DFT results

- monoclinic KGdW2O8 (potassium gadolinium tungstate) (C2/c): r²SCAN saturation magnetisation μ_0M_s 0.51 T
- tetragonal FeNi2InN (P4/mmm): r²SCAN saturation magnetisation μ_0M_s 0.46 T, spin polarization P at the Fermi energy -8 %
- orthorhombic Ni3Pd (Pmm2): r²SCAN saturation magnetisation μ_0M_s 0.66 T, spin polarization P at the Fermi energy -78 %; vs observed: Ni0.75Pd0.25 (alloy, Fm-3m): saturation moment per atom 0.59 μB
- monoclinic Cs3U2NpSe6 (C2/m): r²SCAN+rVV10 saturation magnetisation μ_0M_s 0.29 T, spin polarization P at the Fermi energy 100 %
- cubic Y12Co6Al (Im-3): r²SCAN saturation magnetisation μ_0M_s 0.029 T, spin polarization P at the Fermi energy -39 %
- monoclinic RbK2NpBr6 (P21/c): r²SCAN+U saturation magnetisation μ_0M_s 0.12 T
- tetragonal FeCo4Ir (P4/mmm): r²SCAN saturation magnetisation μ_0M_s 1.92 T, spin polarization P at the Fermi energy -61 %
- Rh2NiGa (P4/mmm): r²SCAN saturation magnetisation μ_0M_s 0.42 T, spin polarization P at the Fermi energy -50 %
- hexagonal Zr2CuAl3 (P63/mmc): r²SCAN saturation magnetisation μ_0M_s 0.16 T, spin polarization P at the Fermi energy -16 %
- cubic Yb3TlN (Pm-3m): r²SCAN saturation magnetisation μ_0M_s 0.17 T, spin polarization P at the Fermi energy -85 %
- cubic GaCr4S8 (F-43m): r²SCAN saturation magnetisation μ_0M_s 0.53 T, spin polarization P at the Fermi energy 100 %
- monoclinic Co2Ni2Pt3 (C2/m): r²SCAN saturation magnetisation μ_0M_s 0.86 T, spin polarization P at the Fermi energy -62 %